DFT results

Calculations on the VSiC2(11-20) surface in P3m1 (slab thickness = 7.8 Å) with DFT-PBEsol yield a density of states within about 0.2 eV of the Fermi level of 0.343 states/eV per atom. With rev-vdW-DF2, we obtain for an isolated sheet of SnCdSSe in R3m (2 monolayers) a mean distance to the nearest neighbour of 2.618 Å, a height between the outermost atoms of 12.91 Å and a mean spacing of the layers of 7.926 Å. Calculations on MoSeTe in P3m1 with PET-OMat-S+D3(BJ) (machine-learned potential) yield a formation energy of -0.46 eV per atom. Calculations on the (010) surface of HfWO4 in Cmmm (10.4 Å film) with DFT-r2SCAN yield a density of states within about 0.2 eV of the Fermi level of 0.648 states/eV per atom. With DFT-r2SCAN, we obtain for ordered Ga0.2Al0.8As0.4P0.6 in P1 (remark: doubtful: it includes the strain energy of another functional's geometry) an energy of mixing from GaAl4As5 and GaAl4P5 in the I-4 structure of 5.839 meV/atom. With r²SCAN+SOC, we obtain for Ge substituting for Sb in MgAgSb in F-43m (1 in 8) a density of states within about 0.4 eV of the Fermi level of 0.134 states/eV per atom. With DFT-r2SCAN, we obtain for the (11-20) surface of CdGa4As4S in R3m (4.0 Å film) a mean distance to the nearest neighbour of 2.369 Å, a distance between the film's outermost nuclei of 2.530 Å and a shortest distance between two atoms of 2.246 Å. With PBE+D3, we obtain for the (110) surface plane of Cd-In compound CdIn in P4/nmm (slab thickness = 6.7 Å) (remark: doubtful: the k-mesh, or the interpolation on it, may be too coarse) a density of states within about 0.2 eV of the Fermi level of 0.395 states/eV per atom. Calculations on titanium tin sulfide (TiSnS4) in P2/m with DFT (LDA) yield a volume of 19.7 Å³ per atom. With MACE-MPA-0 (machine-learned potential), we obtain for ordered InAs0.25P0.75 in P-43m a volume of 27.4 Å³ per atom. With DFT-PBE, we obtain for the 1T-nickel ditelluride(10-10) surface in P-3m1 (slab thickness = 6.7 Å) (remark: doubtful) a density of states within about 0.2 eV of the Fermi level of 0.462 states/eV per atom. Calculations on the Mg-Zn-In compound Mg6Zn5In in Imm2 with PBE+D3 (remark: doubtful: it includes the strain energy of another functional's geometry) yield a formation energy of -0.01 eV per atom. With rev-vdW-DF2, we obtain for the V_B^{0} defect (site 2 of 2) in BP (boron phosphide) in P-6m2 (periodic cell with 36 atoms) a mean outward shift of the defect site's first shell of neighbours of -0.092 Å and a largest shift of a host atom of 0.093 Å. With PBEsol+D3, we obtain for CsKAgBiI6 in F-43m a calculated band gap of 0.61 eV. With DFT-PBE, we obtain for KNa3Ta2Nb2O12 in P-4m2 a highest zone-centre vibration of the computed cell of 913.1 cm⁻¹. Calculations on the Ag-Hg-Li compound AgHgLi6 in P4/mmm with PBE+D3 yield a density of states within about 0.4 eV of the Fermi level of 0.416 states/eV per atom. Calculations on the MgZn2-type KAu2(10-10) surface (slab thickness = 5.0 Å) with PW91 yield a calculated band gap of 0.00 eV. Calculations on theta-Al2Cu with DFT (LDA) yield a density of states within about 0.4 eV of the Fermi level of 0.340 states/eV per atom. Calculations on Ge3Si2C in Imm2 with DFT (LDA) yield a bulk modulus of 104 GPa. With DFT-PBE, we obtain for the (010) surface plane of Ta2O5 (tantala) in Cmmm (slab thickness = 19.7 Å) an ionization potential of 5.60 eV. With DFT-PBE, we obtain for the (11-20) surface plane of Cs2O (caesium oxide) in R-3m (slab thickness = 10.7 Å) a calculated smallest direct gap of 0.586 eV. In experiments on bulk Cs2O (R-3m), the smallest direct gap is 2.2 eV (powder, 4.2 K, optical absorption). Calculations on the Bi_Zr defect (site 1 of 2) in ordered ZrGe0.5Si0.5O4 in I-4 (1/4 substitution) with MACE-MPA-0 (machine-learned potential) yield a substitution energy of 7.73 eV. With DFT-PBE, we obtain for the (010) surface plane of magnesium beryllium oxide (MgBe3O4) in Cm (slab thickness = 7.1 Å) an electron affinity of 1.91 eV. Calculations on the (110) surface of Mg3ZnS4 in P4/mmm (12.7 Å film) with RPBE yield an ionization potential of 4.97 eV. With r²SCAN+rVV10, we obtain for the (100) surface plane of WGe2 (tungsten digermanide) in I4/mmm (slab thickness = 5.0 Å) (remark: doubtful: it includes the strain energy of another functional's geometry) a surface energy of 2.02 J/m². With DFT-r2SCAN, we obtain for ordered PbTe0.25S0.5Se0.25 in Pmmm (remark: doubtful: the cell and its end members may not have kept one structure) an energy of mixing from Pb4S3Se and Pb4Te3Se in the Pmmm structure of 42.96 meV/atom. Calculations on the ordered Sn0.5Ge0.5O2(100) surface in Pmn2_1 (slab thickness = 6.2 Å) with MACE-MPA-0 (machine-learned potential) yield a surface energy of 1.14 J/m². With PBE0@PBE, we obtain for AlHfN2F in P-6m2 a calculated smallest direct gap of 3.894 eV. Calculations on the V_Mo^{0} defect in MoPO5 in P4/n (28-atom supercell, referenced to the pure elements) with DFT-PBEsol yield a formation energy of 9.73 eV. With DFT-r2SCAN, we obtain for the S_N defect (next to 3 Al and 1 Ga) in ordered Ga1.5Al0.5NP in P3m1 (1/8 substitution) (remark: doubtful: it includes the strain energy of another functional's geometry) a substitution energy of -0.36 eV. Calculations on the (110) surface of zinc-blende InP in F-43m (12.5 Å film) with DFT (LDA) yield a calculated band gap of 1.04 eV. In experiments on bulk InP (F-43m), the band gap is 1.3 eV (300 K). With DFT-PBEsol, we obtain for sodium magnesium phosphide (NaMgP) in Cmc2_1 a calculated band gap of 0.79 eV.